Calculated properties

Compound & Symmetry & expt. & Functional & Result \\
\hline
Ta$_2$CuAs$_4$ & P$\bar{4}$m2 & - & r²SCAN & D$_{calc}$ 9.890 g/cm³; mean nearest-neighbour distance 2.535 Å; length of lattice vector a 3.671 Å; c lattice constant 9.034 Å; mean bond length between the Ta site and its 10 nearest neighbours 2.818 Å \\
titanium(IV) selenide & Pbcn & TiSe2 (hexagonal, P-3m1): density 5.26 g/cm³ & HSE & D$_{calc}$ 5.214 g/cm³; mean nearest-neighbour distance 2.448 Å; length of lattice vector a 5.711 Å; unit cell dimension b 7.355 Å; c lattice constant 6.242 Å; mean bond length between the Se site and its 3 nearest neighbours 2.549 Å \\
TaRh$_2$Cu & Pmmm & - & r²SCAN & D$_{calc}$ 13.09 g/cm³; mean nearest-neighbour distance 2.648 Å; length of lattice vector a 3.154 Å; unit cell dimension b 3.206 Å; c lattice constant 5.650 Å; mean bond length between the Rh site and its 12 nearest neighbours 2.767 Å \\
Cs$_3$RbBr$_3$I & Amm2 & - & r²SCAN & D$_{calc}$ 3.569 g/cm³; mean nearest-neighbour distance 3.598 Å; length of lattice vector a 5.175 Å; unit cell dimension b 14.74 Å; c lattice constant 10.38 Å; average distance between Rb and its 6 nearest neighbours 3.600 Å \\
Co$_2$Ni$_2$GaHg$_3$ & Fmmm & - & r²SCAN & D$_{calc}$ 12.81 g/cm³; mean nearest-neighbour distance 2.670 Å; length of lattice vector a 6.243 Å; unit cell dimension b 8.664 Å; c lattice constant 8.695 Å; average distance between Ga and its 8 nearest neighbours 2.673 Å \\
Sn$_2$SiS$_2$Se$_4$ & P3m1 & - & r²SCAN+D3(BJ) & D$_{calc}$ 5.061 g/cm³; mean nearest-neighbour distance 2.577 Å; length of lattice vector a 3.651 Å; c lattice constant 18.35 Å; mean bond length between the Si site and its 6 nearest neighbours 2.477 Å \\
rubidium hexachlorohafnate & P$\bar{3}$m1 & - & r²SCAN & D$_{calc}$ 3.591 g/cm³; mean nearest-neighbour distance 2.701 Å; length of lattice vector a 7.126 Å; c lattice constant 5.910 Å; mean bond length between the Hf site and its 6 nearest neighbours 2.454 Å \\
MoRh$_5$ & P$\bar{6}$2m & - & r²SCAN & D$_{calc}$ 12.13 g/cm³; mean nearest-neighbour distance 2.676 Å; length of lattice vector a 4.717 Å; c lattice constant 4.335 Å; mean bond length between the Rh site and its 12 nearest neighbours 2.700 Å \\
Hf$_5$TiMo$_2$Ga$_4$ & Cm & - & r²SCAN & D$_{calc}$ 11.01 g/cm³; mean nearest-neighbour distance 2.796 Å; length of lattice vector a 8.948 Å; unit cell dimension b 7.061 Å; c lattice constant 7.100 Å; angle between the a and c axes of the conventional cell 108.4 ° \\
L10 TiIr & - & a = 2.915, c = 3.468 Å (tetragonally distorted CsCl type) & r²SCAN & D$_{calc}$ 13.41 g/cm³; mean nearest-neighbour distance 2.703 Å; length of lattice vector a 2.920 Å; c lattice constant 3.489 Å; shortest Ir nearest-neighbor distance 2.703 Å \\
La$_2$PdPtIn$_2$Ga$_4$ & C222 & - & r²SCAN & D$_{calc}$ 8.615 g/cm³; mean nearest-neighbour distance 2.716 Å; length of lattice vector a 6.149 Å; unit cell dimension b 11.10 Å; c lattice constant 6.144 Å; average distance between Pd and its 4 nearest neighbours 2.672 Å \\
Li3PSe4 & P-43m & - & HSE & D$_{calc}$ 2.453 g/cm³; mean nearest-neighbour distance 2.350 Å; length of lattice vector a 6.291 Å; average distance from the Se site to the atoms in its nearest-neighbour shell 2.202 Å \\
In2AlP2N & Cm & - & r²SCAN & D$_{calc}$ 4.603 g/cm³; mean nearest-neighbour distance 2.154 Å; length of lattice vector a 12.61 Å; unit cell dimension b 3.860 Å; c lattice constant 5.407 Å; angle between the a and c axes of the conventional cell 114.3 ° \\
ruthenium monoaluminide & P4/mmm & RuAl (CsCl type (B2), Pm-3m): density 7.87 g/cm³ (theoretical density) & r²SCAN & D$_{calc}$ 8.020 g/cm³; mean nearest-neighbour distance 2.582 Å; length of lattice vector a 2.978 Å; c lattice constant 2.989 Å; mean bond length between the Ru site and its 12 nearest neighbours 2.714 Å \\
HfZrSn & I4mm & - & r²SCAN & D$_{calc}$ 9.733 g/cm³; mean nearest-neighbour distance 3.053 Å; length of lattice vector a 3.692 Å; c lattice constant 9.722 Å; mean bond length between the Zr site and its 10 nearest neighbours 3.112 Å \\
TaNb$_3$Mo$_4$ & Pmm2 & - & r²SCAN & D$_{calc}$ 10.28 g/cm³; mean nearest-neighbour distance 2.632 Å; length of lattice vector a 5.110 Å; unit cell dimension b 5.125 Å; c lattice constant 5.204 Å; mean bond length between the Nb site and its 14 nearest neighbours 2.992 Å \\
Cd$_3$STe$_2$ & P6$_3$mc & - & r²SCAN & D$_{calc}$ 5.436 g/cm³; mean nearest-neighbour distance 2.690 Å; length of lattice vector a 4.477 Å; c lattice constant 21.98 Å; mean bond length between the Cd site and its 4 nearest neighbours 2.749 Å \\
HfPb$_2$GeO$_8$ & Cmm2 & - & r²SCAN & D$_{calc}$ 8.868 g/cm³; mean nearest-neighbour distance 1.993 Å; length of lattice vector a 6.769 Å; unit cell dimension b 6.776 Å; c lattice constant 6.479 Å; mean bond length between the Pb site and its 6 nearest neighbours 2.170 Å \\
Ga$_3$AlP$_4$ & P3m1 & - & r²SCAN & D$_{calc}$ 3.674 g/cm³; mean nearest-neighbour distance 2.361 Å; length of lattice vector a 3.849 Å; c lattice constant 12.68 Å; mean bond length between the P site and its 4 nearest neighbours 2.364 Å \\
Ir$_5$Cu & P4/mmm & - & r²SCAN & D$_{calc}$ 20.51 g/cm³; mean nearest-neighbour distance 2.669 Å; length of lattice vector a 2.715 Å; c lattice constant 11.25 Å; mean bond length between the Cu site and its 12 nearest neighbours 2.673 Å \\
Ba2LuTaO6 & Fm-3m & a = 8.376 Å (diffraction) & HSE & D$_{calc}$ 8.188 g/cm³; mean nearest-neighbour distance 2.206 Å; length of lattice vector a 8.384 Å; mean bond length between the Lu site and its 6 nearest neighbours 2.202 Å \\
AgBS2 & I-42d & - & r²SCAN & D$_{calc}$ 4.712 g/cm³; mean nearest-neighbour distance 2.100 Å; length of lattice vector a 5.491 Å; c lattice constant 8.545 Å; mean bond length between the B site and its 4 nearest neighbours 1.950 Å \\
InAl$_3$As$_3$P & P3m1 & - & r²SCAN & D$_{calc}$ 3.978 g/cm³; mean nearest-neighbour distance 2.452 Å; length of lattice vector a 4.040 Å; c lattice constant 13.33 Å; mean bond length between the P site and its 4 nearest neighbours 2.426 Å \\
TiHf$_2$S$_2$Se$_4$ & C2 & - & r²SCAN+rVV10 & D$_{calc}$ 6.187 g/cm³; mean nearest-neighbour distance 2.526 Å; length of lattice vector a 6.322 Å; unit cell dimension b 10.93 Å; c lattice constant 6.098 Å; angle between the a and c axes of the conventional cell 90.11 ° \\